Simulation summary

GaS (space group R-3m) by DD-r2SCANH => calculated max. energy gap near E_F 2.558 eV, calculated highest occupied to lowest unoccupied eigenvalue gap 2.558 eV [measured: GaS (3-layer polytype, R-3m): band gap 2.55 eV (film, room-temperature photoluminescence)]
Ag6YMg5 (001) surface (space group P2/m), 7.1 Å film by DFT-PBEsol => E_vac − E_F 3.97 eV
Nb2Co3Ag (space group Ama2), neutral Ag-on-Co antisite (site 1 of 3), 36-atom cell by DFT-r2SCAN => DOS near E_F (about ±0.4 eV) 1.117 states/eV per atom
Cs2IBr3 (space group Cm) by DFT-r2SCAN (remark: doubtful) => electron effective mass m* 1.20 mₑ
Sn4Si3Ge5 (space group Cm) by MACE-MPA-0 (machine-learned potential) => incompressibility 59 GPa
PdScSi (11-20) surface (space group P-6m2), 4.2 Å film by DFT-HSE06 (remark: doubtful: it includes the strain energy of another functional's geometry) => γ_surf 1.72 J m-2
FePt3 (space group P63/mmc) by DFT-r2SCAN => DOS near E_F (about ±0.4 eV) 0.728 states/eV per atom, largest single-site spin moment (m_max) 3.574 Bohr magnetons [measured: FePt3 (Pm-3m): ordered moment 3.3 μB (for Fe, in the phase with alternating ferromagnetic (110) sheets, on a bulk sample)]
Mg6STe5 (space group C2/m) by PET-OMat-S (machine-learned potential) => Debye temperature (elastic) 304.6 K
RuI3 (space group P63/mcm), iron at the ruthenium position, 1 in 6 by GAM => DOS near E_F (about ±0.4 eV) 1.003 states/eV per atom, degree of spin polarisation around E_F -4.80 %, net μ_spin per cell 4.862 Bohr magnetons, largest single-site spin moment (m_max) 3.474 Bohr magnetons
Cu2IrMg (space group P4/mmm), neutral magnesium antisite on the copper site, 32-atom cell by DFT-PBEsol => DOS near E_F (about ±0.4 eV) 0.471 states/eV per atom
GaCu2Mn (space group P4/mmm), neutral manganese antisite on the copper site, 32-atom cell by DFT-PBEsol => DOS near E_F (about ±0.4 eV) 0.495 states/eV per atom, degree of spin polarisation around E_F -4.32 %, net μ_spin per cell 3.388 Bohr magnetons, largest single-site spin moment (m_max) 2.919 Bohr magnetons
ZnRh2La2 (001) surface (space group C2/c), 7.7 Å film by HISS => E_vac − E_F 3.35 eV
Mg2Rh2Zn (space group P4/mbm), (100) surface, 12.9 Å film by DFT-PBEsol => γ_surf 1.80 J m-2
cubic perovskite ZrBaO3, scandium at the barium position, 1 in 8 by DFT (LDA) (remark: doubtful: it includes the strain energy of another functional's geometry) => ΔE_sub 2.32 eV
FeW3B3 (space group Cmcm) by DFT-HSE06 => DOS near E_F (about ±0.4 eV) 0.376 states/eV per atom
W4Ta7Mo5 (space group P-43m) by optB88-vdW => DOS near E_F (about ±0.4 eV) 0.652 states/eV per atom, E_mix (ref. WMo3 and WTa3, both Fm-3m) -120.1 meV per atom
GaPtCoMn, (110) film, about 8 Å thick, with Ir for the outermost Co by DFT-HSE06 => calculated bandgap energy 0.00 eV
FeCuCa2O3Se (space group P4/nmm) by DFT-HSE06 => largest single-site spin moment (m_max) 4.035 Bohr magnetons [measured: FeCuCa2O3Se (P-42m): ordered moment 4.02 μB (for Fe, 8 K, neutron powder diffraction)]
IrRuCaSi2 (space group I-4m2) by DFT (LDA) (remark: doubtful: it includes the strain energy of another functional's geometry) => E_f -0.86 eV/atom
CrHf2N3 (space group Immm) by DFT-r2SCAN => magnetic moment 0.43 μB/atom
Sn3HfZn4O12 (space group P-1) by LAK (remark: doubtful: it includes the strain energy of another functional's geometry) => E_f -2.14 eV/atom
SnCoAc2O6 (space group C2/m), neutral vacant oxygen site (5-fold site), 30-atom cell, from the pure elements by r2SCAN+rVV10 (remark: not the ground state; doubtful: it includes the strain energy of another functional's geometry) => ΔE_f 4.87 eV
H6SeSBr2 (space group R3m) by PET-MAD-S 1.6+D3(BJ) (machine-learned potential) (remark: doubtful: it relaxed to a cell whose proportions differ from the given one's by over 8%) => atomic volume 15.8 Å³/atom
Al3RhHf2 (space group R-3m) by MACE-MPA-0 (machine-learned potential) => modulus of rigidity (Hill average) 79.38 GPa, Young's modulus (Voigt–Reuss–Hill average) 199.8 GPa, elastic constant C11 233.8 GPa, elastic constant C12 84.85 GPa, elastic constant C13 90.16 GPa, elastic constant C33 241.7 GPa